Calculated properties

HSE06 with spin-orbit coupling predicts that alpha-iodic acid (HIO3) has a share of the conduction edge's spins on one axis in HSE06 of 100 %, a spin splitting at the conduction edge in HSE06 of 179 meV, a band gap with spin-orbit coupling in HSE06 of 4.55 eV, a spin splitting at the valence edge in HSE06 of 31 meV, a Rashba coefficient of the conduction edge in HSE06 of 0.85 eV Å and an overall share of the conduction edge's spins on one axis in HSE06 of 100 %.
isotropic Eliashberg theory in PBEsol predicts that Zr2AsP (space group R-3m) has a superconducting temperature by isotropic Eliashberg theory of 0.8 K.
optB86b-vdW gives trigonal Mg2Al2Se5 (space group P-3m1) a density of 3.92 g/cm³ and an energy above competing phases of 22 meV/atom.
r²SCAN+rVV10 gives cubic LiAgBe4 (space group F-43m) a magnetic moment of 0.00 μB per atom.
r²SCAN+rVV10 predicts that Sb2O3 (space group Pccn) (remark: without LO-TO splitting) has a highest zone-center phonon of 705 cm⁻¹. Measurements on it find a highest zone-centre phonon of 683 cm⁻¹ (by Raman scattering).
r2SCAN meta-GGA gives tetragonal LaAgAl3 (space group I4mm) a magnetic moment of 0.00 μB per atom.
r2SCAN meta-GGA predicts that cubic LaEu3Pd4 (space group Im-3m) has a density of 8.96 g/cm³, an energy above competing phases of 39 meV/atom, a cohesive energy of 4.07 eV/atom and a states at Fermi level of 0.60 per eV per atom.
the Bethe-Salpeter equation (on r²SCAN's bands) gives SbOF (space group R3) a binding energy of the lowest singlet exciton by the Bethe-Salpeter equation of 0.694 eV, a height of the first bright exciton above the lowest singlet of 0.000 meV, a total oscillator strength of the first bright exciton of 3.95 per nm³, a best-polarised oscillator strength of the first bright exciton of 5.9 per nm³ and a height of the lowest singlet exciton above the lowest triplet of 639.5 meV.
r2SCAN meta-GGA gives Rb2CuTaS4 (space group Fddd) a theoretical band gap of 2.22 eV.
vdW-DF3-opt2 gives RbPdP (space group P4/nmm) a formation energy of -0.41 eV per atom.
evGW0 from r²SCAN predicts that hexagonal KAlGe (space group P-6m2) has a least direct gap by evGW0 of 1.22 eV.
r²SCAN+D4 predicts that orthorhombic SiNF (space group Pca2_1) has a formation energy of -2.22 eV per atom.
r²SCAN, for the best-conducting or the mean polarisation predicts that orthorhombic Li7Sn2 (space group Cmmm) (remark: above a zero of ε1 at 0.78 eV that is too damped to count) has an energy of the lowest plasmon for the best-conducting or the mean polarisation of 11.78 eV.
a calculation of effective masses (r²SCAN on HSE06's structure, without spin-orbit coupling) gives trigonal In2O3 (indium oxide) (space group P-3m1) a mean hole mass of 1.39 mₑ, a density-of-states mass of the electrons of 0.18 mₑ, an electron mass in the lightest direction of 0.16 mₑ, an electron mass in the heaviest direction of 0.19 mₑ, an electrons' distance to the next band at their edge of 4.25 eV and a density-of-states mass of the holes of 7.51 mₑ. When In2O3 (Ia-3) is measured, the electron mass is 0.3 m_e (density-of-states).
r2SCAN meta-GGA predicts that Ga3BO6 (space group Pna21) has a magnetic moment of 0.00 μB per atom.
r²SCAN+rVV10 predicts that monoclinic K2Zn3SnAs4 (space group Cm) has a magnetic moment of 0.00 μB per atom.